Sr2LaNbO6 in R-3 / GGA-PBEsol / mean atomic volume 15.0 Å^3/atom
antiperovskite InLu3N / PET-OMat-S (machine-learned potential) / mean atomic volume 20.5 Å^3/atom [measured: volume = 20.39 Å³/atom (diffraction)]
rhombohedral AlGa3P2Sb2 in R3m, uniaxial strain ∥ [11-20]: +2.4% / r2SCAN+rVV10 / mean atomic volume 24.6 Å^3/atom
Ta4MoW in Cmmm / GGA-PBEsol / mean atomic volume 16.8 Å^3/atom
Sc2GaN3 in Immm / LDA / mean atomic volume 10.4 Å^3/atom
GaAl2Bi3 in Imm2 / optB88-vdW / mean atomic volume 33.6 Å^3/atom
tetragonal CoLaP in I41md, under biaxial strain of +0.8% in the (001) plane / PET-OMat-S (machine-learned potential) / mean atomic volume 19.1 Å^3/atom
tetragonal Au4Sc in I4/m / HSE / mean atomic volume 17.7 Å^3/atom
tetragonal CuHgNaSe4Sn in I-4, under biaxial strain of +1.2% in the (110) plane / r2SCAN+rVV10 / mean atomic volume 27.3 Å^3/atom
monoclinic AsBe2P3Sn2 in C2, under biaxial strain of +2.4% in the (001) plane / GGA-PBEsol / mean atomic volume 20.7 Å^3/atom
tetragonal CdSb4Sn2Zn in I-4, at p = 4.5 GPa / HSE / mean atomic volume 30.6 Å^3/atom
chalcopyrite silver indium telluride / LDA / mean atomic volume 31.6 Å^3/atom [measured: volume = 33.02 Å³/atom (diffraction)]
Pr2Fe3CuB4 in C222 / GGA-PBEsol / mean atomic volume 12.2 Å^3/atom
Li2GaScO4 in P2/m / r²SCAN / mean atomic volume 9.5 Å^3/atom
tetragonal Al2InNP2 in I-4m2 / PET-OMAD-S (machine-learned potential) / mean atomic volume 17.7 Å^3/atom
monoclinic Br3Cl2H3ILi3 in Cm / PET-OMat-S (machine-learned potential) / mean atomic volume 25.3 Å^3/atom
orthorhombic BeHg3S2Se2 in Fmm2, under biaxial strain of -2% in the (001) plane / HSE / mean atomic volume 23.6 Å^3/atom
rhombohedral Cu2Ge3S2Se3 in R3m, at p = 0.5 GPa / r²SCAN / mean atomic volume 18.5 Å^3/atom
Au3AsSe4 in P-43m / LDA / mean atomic volume 21.1 Å^3/atom
wurtzite magnesium oxide / HISS / mean atomic volume 11.7 Å^3/atom [measured: MgO (Fm-3m): volume = 9.33 Å³/atom (298 K, diffraction)]
tetragonal RuSn3Sr in I4mm / LAK / mean atomic volume 27.1 Å^3/atom
TiRuAl2 in Fm-3m / r²SCAN / mean atomic volume 14.5 Å^3/atom
tetragonal LiNPdSr2 in P4/mmm / GGA-PBEsol / mean atomic volume 20.8 Å^3/atom
orthorhombic MgSe2Zn in Pmn21 / LDA / mean atomic volume 24.2 Å^3/atom
trigonal MgS2TeZn2 in P3m1 / GGA-PBEsol / mean atomic volume 23.1 Å^3/atom
tetragonal AlGaNP in P-4m2 / PET-OMAD-S (machine-learned potential) / mean atomic volume 15.1 Å^3/atom
hexagonal AsC2SiTi4 in P-6m2 / r2SCAN+SOC / mean atomic volume 13.1 Å^3/atom
rhombohedral MgS5Zn4 in R3m / PET-OMAD-S+D3(BJ) (machine-learned potential) / mean atomic volume 19.3 Å^3/atom
tetragonal HgPbSe2 in P-4m2 / r²SCAN / mean atomic volume 34.5 Å^3/atom
rhombohedral As2GeTe4 in R-3m, under biaxial strain of -1.2% in the (0001) plane / LDA / mean atomic volume 26.4 Å^3/atom
davemaoite (calcium metasilicate) in Pm-3m, under biaxial strain of +3% in the (110) plane / LDA / mean atomic volume 9.3 Å^3/atom [measured: unstrained CaSiO3 (P-1): volume = 13.23 Å³/atom (diffraction)]
MnAl in P4/mmm, at 15 GPa / HSE (remark: doubtful) / mean atomic volume 12.9 Å^3/atom